chalcopyrite-type ZnSiP2: calculated and measured properties

Bulk modulus
- calculated, PBE: 84.4 GPa
- calculated, LAK: 92 GPa
- calculated, r2SCAN: 94 GPa
- calculated, vdW-DF3-opt2: 88.3 GPa
- calculated, SCAN: 96 GPa
- calculated, PET-MAD, Reuss's bound at 300 K, on a structure that the potential relaxed and DFT didn't: 80 GPa
- calculated, rVV10: 82.8 GPa
- calculated, PBEsol: 92.7 GPa
- calculated, LDA: 98.1 GPa
- calculated, HSE06: 92.03 GPa
- calculated, MS2: 97.6 GPa
- calculated, r2SCANh: 95.2 GPa
- calculated, HSE12s: 93.43 GPa
- calculated, revPBE: 79.8 GPa
- expt.: 97.5 GPa (powder)

Debye temperature
- calculated, PET-OMAD-S (machine-learned potential): 487.6 K
- calculated, LDA: 514.1 K
- calculated, HSE12s: 515.5 K
- calculated, PBE: 494.3 K
- calculated, CHGNet 0.3.0 (machine-learned potential): 267.1 K
- calculated, MACE-MPA-0 (machine-learned potential): 448.4 K
- calculated, HSE06: 511 K
- calculated, r2SCAN: 519.1 K
- calculated, PBEsol: 499 K
- expt.: 445.2 K (calorimetric, extrapolated to 0 K)
- expt.: 445 K (chalcopyrite, calorimetric, 0 K value, low-temperature specific heat)

Highest zone-center phonon (calculated without LO-TO splitting)
- calculated, vdW-DF: 460.2 cm⁻¹
- calculated, r2SCANh: 496 cm⁻¹
- calculated, PET-MAD-S 1.6 (machine-learned potential): 467.2 cm⁻¹
- calculated, r2SCAN: 487.4 cm⁻¹
- calculated, r2SCAN+D3(BJ)-ATM: 494.6 cm⁻¹
- calculated, PBEsol: 482.7 cm⁻¹
- expt.: 494 cm⁻¹ (optical phonon spectroscopy)

Pressure slope of the gap
- calculated, r2SCAN: -23.2 meV/GPa
- expt.: -20.5 meV/GPa (chalcopyrite, single crystal, 300 K, pseudodirect, lowest gap, up to 56 kbar, optical absorption under pressure)

Lattice constant a
- calculated, r2SCAN: 5.374 Å
- calculated, rVV10: 5.437 Å
- calculated, OFR2: 5.357 Å
- calculated, LDA: 5.305 Å
- calculated, vdW-DF-cx: 5.37 Å
- calculated, revPBE+D3: 5.321 Å
- calculated, PBE0: 5.399 Å
- calculated, r2SCAN+D4: 5.357 Å
- calculated, HSE06: 5.403 Å
- calculated, PBEsol: 5.356 Å
- calculated, HSEsol: 5.357 Å
- calculated, rev-vdW-DF2: 5.394 Å
- calculated, AM05: 5.359 Å
- calculated, PBE: 5.419 Å
- expt.: 5.4 Å (chalcopyrite, 298 K)
- expt.: 5.401 Å (chalcopyrite, 298 K)
- expt.: 5.399 Å (chalcopyrite, single crystal, 298 K, mean of two crystals)
- expt.: 5.398 Å (chalcopyrite, X-ray diffraction)

Melting point
- calculated, PBEsol: 1347 K
- expt.: 1640 K
- expt.: 1370 °C, or 1643 K
- expt.: 1360 °C, or 1633 K (or peritectic or liquidus temperature)

Band gap
- calculated, GW (G₀W₀@HSE06): 2.16 eV
- calculated, HSE06: 2.00 eV
- calculated, vdW-DF2: 1.70 eV
- calculated, PBE: 1.36 eV
- calculated, B3LYP: 2.68 eV
- calculated, GLLB-SC: 2.24 eV
- calculated, PBEsol: 1.17 eV
- calculated, mBJ: 2.05 eV
- calculated, rVV10: 1.40 eV
- calculated, GW (G₀W₀@r2SCAN): 2.12 eV
- calculated, PBE0: 2.65 eV
- calculated, HSE06 with spin-orbit coupling: 1.98 eV
- calculated, Hartree-Fock: 7.50 eV
- calculated, r2SCAN: 1.56 eV
- expt.: 2.1 eV (chalcopyrite)
- expt.: 2.14 eV (124 K, pseudodirect or indirect, weak, E perpendicular to c, possibly defect-related, absorption)
- expt.: 2.13 eV (77 K, pseudodirect, possibly indirect or defect-related; E perpendicular to c, absorption)

Hole mobility at 300 K
- calculated, PBEsol on HSE06 bands + spin-orbit coupling: 366.4 cm²/(V s)
- expt.: 25 cm²/(V s) (295 K)

Electron mass
- calculated, GLLB-SC: 0.364 m_e
- calculated, r2SCAN+rVV10: 0.36 m_e
- calculated, mBJ: 0.383 m_e
- calculated, HSE06 with spin-orbit coupling where it matters: 0.35 m_e
- calculated, PBE: 0.35 m_e
- calculated, HSE06 with spin-orbit coupling where it matters, over all directions: 0.35 m_e
- calculated, N12: 0.364 m_e
- calculated, TASK: 0.352 m_e
- calculated, r2SCAN: 0.347 m_e
- calculated, WC: 0.341 m_e
- calculated, HSE06: 0.333 m_e
- calculated, LDA: 0.348 m_e
- calculated, PBEsol: 0.34 m_e
- expt.: 0.4 m_e (single crystal)
- expt.: 0.11 m_e

Density
- calculated, HSE06+D3: 3.5 g/cm³
- calculated, r2SCANh: 3.41 g/cm³
- calculated, PBE: 3.337 g/cm³
- calculated, PBEsol: 3.443 g/cm³
- calculated, rev-vdW-DF2: 3.38 g/cm³
- calculated, LAK: 3.32 g/cm³
- calculated, HSE06: 3.38 g/cm³
- calculated, LDA: 3.532 g/cm³
- calculated, r2SCAN: 3.41 g/cm³
- calculated, r2SCAN+rVV10: 3.44 g/cm³
- calculated, HSEsol: 3.46 g/cm³
- expt.: 3.35 g/cm³ (chalcopyrite, pycnometric)
- expt.: 3.39 g/cm³ (X-ray)
- expt.: 3.391 g/cm³ (chalcopyrite, X-ray)
- expt.: 3.393 g/cm³ (chalcopyrite, single crystal, 298 K, X-ray density)